First-principles data

| Formula | Symmetry | Functional | Shear modulus [GPa] | Young's modulus [GPa] | lab value |
|---|---|---|---|---|---|
| Cd2KTe4Y | P-3m1 | r2SCAN+rVV10 | 14 | 36 | - |
| CaHg2Sc | Fm-3m | DFT (r2SCAN) | 29 | 76 | - |
| Lu2N4Ta3 | P63/mmc | DFT (r2SCAN) | 146 | 370 | - |
| AsF6NO | P1 | r2SCAN+rVV10 | 11 | 28 | - |
| Au2NaSb2Sr | P-3m1 | DFT (r2SCAN) | 16 | 41 | - |
| MgZnB24C4 | Imm2 | DFT (r2SCAN) | 208 | 483 | - |
| Cl3Cs2FGe | Pnma | DFT (r2SCAN) | 6 | 15 | - |
| ZrTiO4 | C2/c | r2SCAN+rVV10 | 98 | 257 | ZrTiO4 (alloy, Pbcn): Young's modulus = 161 GPa (impulse excitation on ceramics of several porosities) |
| Ga6LiSi | R-3m | r2SCAN+rVV10 | 47 | 114 | - |
| YSc2N | P63/mmc | DFT (r2SCAN) | 45 | 113 | - |
| KTlIn2Te4 | I422 | r2SCAN+rVV10 | 16 | 39 | - |
| Bi2HfO4S | P21/c | r2SCAN+rVV10 | 39 | 106 | - |
| As2Ge3Si4Zn | I-4m2 | DFT (r2SCAN) | 56 | 137 | - |
| Cu4HfLu3Sn4 | P-43m | DFT (r2SCAN) | 62 | 152 | - |
| Ni5SbTe2 | I4/mmm | r2SCAN+rVV10 | 32 | 79 | - |
| Hf4TiSnC4 | P63mc | DFT (r2SCAN) | 142 | 341 | - |